Computed values

HSE06 hybrid DFT gives neutral H at an interstitial site in Ca3UO6 (R-3) (40-atom supercell) a theoretical widest gap near the Fermi level of 1.823 eV, a theoretical gap between filled and empty levels of 1.595 eV, a net spin moment of the cell of 1 μB and a largest spin moment on one atom of 0.830 μB.

r2SCAN meta-GGA gives a neutral O vacancy (next to 2 Cu and 4 Mg) in Mg6CuGaO8 (P4/mmm) (32-atom cell) a density of states within about 0.4 eV of the Fermi level of 0.001 states/eV per atom.

HSE06 hybrid DFT predicts that a neutral N vacancy in LiMgN (F-43m) (48-atom supercell) has a theoretical widest gap near the Fermi level of 2.642 eV and a theoretical gap between filled and empty levels of 0.000 eV. In the lab, undoped LiMgN (alloy, Fm-3m) shows a band gap of 3.2 eV (photoacoustic spectroscopy).

DFT (PBEsol) gives Ba5SrZrO8 (Immm) a theoretical band gap of 2.65 eV.

DFT (PBEsol) gives a neutral Si vacancy (site 2 of 5) in SnSi5C4Ge2 (Pm) (24-atom supercell, elemental reference states) a defect formation energy of 0.17 eV.

r2SCAN meta-GGA gives Bi at the In position (4-fold site) in Pt3In7 (Im-3m) (1-in-28 replacement) a lattice constant a of 9.525 Å, a mean distance from the doped site to its 4 nearest neighbours of 2.859 Å and a change in volume per atom of 0.685 %.

r2SCAN meta-GGA gives AgS2(001) (Pa-3) (film thickness 9.2 Å) a density of states within about 0.2 eV of the Fermi level of 0.570 states/eV per atom.

DFT (PBEsol) predicts that TlFeBr3(001) (Pnma) (film thickness 22.6 Å) has a surface energy of 0.12 J/m2.

DFT (PBEsol) gives Ba3La6Co2Cu (P-31m) a bulk modulus of 21 GPa.

BEEF-vdW gives a neutral Zn vacancy (site 2 of 3) in Ca2MgZn4Al3 (P-4m2) (30-atom cell, from the pure elements) (remark: doubtful: it includes the strain energy of another functional's geometry) a defect formation energy of 0.62 eV.

HSE06 hybrid DFT gives BaCdBiF(100) (P4/nmm) (film thickness 9.3 Å) a mean distance to the nearest neighbour of 2.736 Å, a distance between the film's outermost nuclei of 7.434 Å and a shortest distance between two atoms of 2.494 Å.

DFT-LDA gives a neutral S vacancy (site 2 of 3) in In2Ga2S3Se (R3m) (32-atom supercell, elemental reference states) (remark: doubtful: it includes the strain energy of another functional's geometry) a defect formation energy of 2.48 eV.

HSE06 hybrid DFT predicts that TaRh2 (Cmcm) has a density of states within about 0.2 eV of the Fermi level of 0.487 states/eV per atom.

TASK predicts that TiNiGe (P-62m) has a density of states within about 0.4 eV of the Fermi level of 0.585 states/eV per atom.

r2SCAN meta-GGA predicts that BaMgZn2Ga2(11-20) (P-3m1) (film thickness 6.6 Å) has a surface energy of 0.76 J/m2.

DFT-LDA gives N at the C position (site 2 of 8) in Hf3Ta4NbC8 (Cm) (1-in-24 replacement) a density of states within about 0.4 eV of the Fermi level of 0.285 states/eV per atom.

DFT-LDA gives a neutral Ag vacancy (site 2 of 3) in Ag5Al (Pmmn) (24-atom cell) a density of states within about 0.4 eV of the Fermi level of 0.304 states/eV per atom.

HISS+SOC predicts that Bi at the Sb position in CdInSbTe (R3m) (1-in-7 replacement) has a theoretical widest gap near the Fermi level of 0.608 eV and a theoretical gap between filled and empty levels of 0.608 eV.

LAK predicts that MgVO2 (I41/amd) has a largest spin moment on one atom of 2.533 μB.

DFT (PBEsol) predicts that CoCu (R-3m) has a lattice constant a of 2.475 Å, a lattice constant c of 24.54 Å, a density of 9.374 g/cm³, a mean distance to the nearest neighbour of 2.431 Å and a shortest distance between two atoms of 2.387 Å.

r²SCAN+SOC predicts that a neutral Ar interstitial in HfPt4In (P21/m) (24-atom cell, from the pure elements) (remark: doubtful: it includes the strain energy of another functional's geometry) has a defect formation energy of 5.91 eV.

HSEsol gives La3ZnN (R-3c) a density of states within about 0.4 eV of the Fermi level of 0.426 states/eV per atom.

DFT (PBEsol) gives Y3PtAl3Si2(10-10) (P-62m) (film thickness 17.8 Å) a surface energy of 1.33 J/m2.

HSE06 hybrid DFT gives Sr2In2O5 (C2/m) a volume of 14.7 Å³/atom. As measured, Sr2In2O5 (Ima2) has a volume of 15.46 Å³/atom (diffraction).